C14 ZrAl2 (P63/mmc): calculated and measured properties

Melting point: experiment: 1645 °C, or 1918 K (congruent); 1922 K | calculated: PET-OMat corrected by PBE, by thermodynamic integration, by a potential corrected by DFT 1834 K; PET-MAD, by thermodynamic integration, by a universal potential 2081 K; PET-MAD corrected by r2SCAN, by thermodynamic integration 2069 K
Band gap: experiment: 0 eV (a metal, no gap) | calculated: GGA-PBE 0.00 eV; MS2 0.00 eV; r2SCAN meta-GGA 0.00 eV; revTPSS 0.00 eV; OFR2 0.00 eV; vdW-DF-cx 0.00 eV; HSE06 hybrid DFT 0.00 eV; DFT-LDA 0.00 eV; GGA-PBEsol 0.00 eV; BEEF-vdW 0.00 eV; HSEsol+SOC 0.00 eV
Lattice constant a: experiment: 5.271 Å (C14); 5.282 Å (Zn2Mg type); 5.284 Å (295 K, powder X-ray diffraction); 5.275 Å (C14) | calculated: revPBE+D3 5.209 Å; r2SCAN+D3 5.256 Å; B3LYP 5.306 Å; HSE06 hybrid DFT 5.277 Å; LAK 5.312 Å; PBE0 5.273 Å; optB86b-vdW 5.275 Å; DFT-LDA 5.214 Å; MS2 5.269 Å; GGA-PBEsol 5.254 Å; BLYP 5.342 Å; revPBE 5.323 Å; GGA-PBE 5.292 Å; r2SCAN meta-GGA 5.278 Å
Superconducting temperature: experiment: 0.3 K | calculated: r2SCAN meta-GGA 0 K